Calculated properties

formula & space group & case & method & remark & result & experimental value \\
\hline
triclinic C4H5N3O5 & No. 2 & -1.2% isotropic strain within the (001) plane & HSE06+D3(BJ) & - & theoretical smallest direct gap 3.862 eV & - \\
rhombohedral Na2CdMnCl6 & No. 146 & - & DFT-LDA & - & energy of formation -1.5 eV/atom & - \\
orthorhombic Ta3Al4 & No. 71 & - & r2SCAN meta-GGA & - & volume 16 Å³/atom & - \\
triclinic SnC2N2Se2 & No. 2 & - & DFT-LDA & - & hole mass (harmonic mean over directions) 0.651 m_e & - \\
tetragonal GeSe2 (germanium(IV) selenide) & No. 122 & -0.5% isotropic strain within the (110) plane & r2SCAN meta-GGA & - & volume 28 Å³/atom & - \\
FeB & P-6m2 & +1.5% uniaxial strain along [1-100] & r2SCAN meta-GGA & - & lattice constant a 2.659 Å; lattice constant c 2.664 Å; density 6.847 g/cm³; mean distance to the nearest neighbour 2.025 Å; shortest distance from B to its first shell of neighbours 2.025 Å; longest distance from B to its first shell of neighbours 2.032 Å & unstrained FeB (Pnma): density = 6.75 g/cm³ \\
Fe2Pt7 & P-31m & +1.5% uniaxial strain along [0001], other dimensions held & MS2 & - & density of states within about 0.2 eV of the Fermi level 0.835 states/eV per atom; spin polarisation near the Fermi level -22.18 %; largest spin moment on one atom 3.263 μB & - \\
MoSeTe & - & sheet & DFT (PBEsol) & doubtful & electron affinity 3.4 eV & - \\
Fe3Co2Al3 & R3m & - & MACE-MPA-0 (machine-learned potential) & without LO-TO splitting & top optical phonon 340 cm-1 & - \\
Ti2Co & I4/mmm & +1.2% uniaxial strain along [110] & HSE03 & - & theoretical band gap 0.0 eV & unstrained Ti2Co (Fd-3m): band gap = 0 eV (a metal, no gap) \\
trigonal HgGe3C2 & No. 156 & - & r2SCAN meta-GGA & - & theoretical band gap 0.0 eV & - \\
tetragonal CoCu3Al4 & No. 123 & - & optB88-vdW & - & density of states within about 0.2 eV of the Fermi level 0.326 states/eV per atom; spin polarisation near the Fermi level -11.92 %; largest spin moment on one atom 0.275 μB & - \\
triclinic C6H7FO3 & No. 1 & external pressure of 2 GPa & HSE06+D3 & - & mean electron mass 2.06 m_e & - \\
Cs2PbF6 & Fm-3m & on the lattice of Cs2SnF6 & DFT (PBEsol) & - & lowest optical phonon at the zone centre (negative if imaginary) 30.97 cm⁻¹; mean electronic relative permittivity 2.284; long-wavelength refractive index (mean over directions) 1.511; birefringence (extraordinary less ordinary index) 0.000 & - \\
Pt3S2Te2Se2 & - & sheet & PBE0@PBE & - & ionization energy 5.8 eV & - \\
PtIrCu2Al6 & P3m1 & - & DFT (PBEsol) & - & density of states within about 0.2 eV of the Fermi level 0.212 states/eV per atom & - \\
orthorhombic WIr5 & No. 38 & +1.2% isotropic strain within the (100) plane & OFR2 & - & density of states within about 0.2 eV of the Fermi level 0.804 states/eV per atom & - \\
MnPd2Ga & I4/mmm & - & DFT (PBEsol) & - & lattice constant a 3.954 Å; lattice constant c 7.193 Å; density 9.966 g/cm³; mean distance to the nearest neighbour 2.673 Å & - \\
orthorhombic Rh3AgCu2Al2 & No. 47 & - & AM05 & - & density of states within about 0.2 eV of the Fermi level 0.402 states/eV per atom & - \\
orthorhombic Co2GeSi & No. 51 & - & r2SCAN meta-GGA & - & net moment 0.4 μB/atom & - \\
trigonal K2TiN2 & No. 164 & +1.2% isotropic strain within the (0001) plane & PET-OMat-S (machine-learned potential) & - & volume 19 Å³/atom & - \\
orthorhombic TaNbO4 & No. 31 & external pressure of 5 GPa & r2SCAN meta-GGA & - & volume 12 Å³/atom & - \\
tetragonal La2Ni2SnSiAs2 & No. 99 & +1% isotropic strain within the (001) plane & rev-vdW-DF2 & - & density of states within about 0.2 eV of the Fermi level 0.630 states/eV per atom & - \\
TiMo3N4 & P2/m & +4.5% biaxial strain in the (001) plane, other dimensions held & PET-MAD-S 1.6 (machine-learned potential) & - & energy relative to the unstrained cell 68.31 meV/atom; mean in-plane stress, positive in tension 23.09 GPa & - \\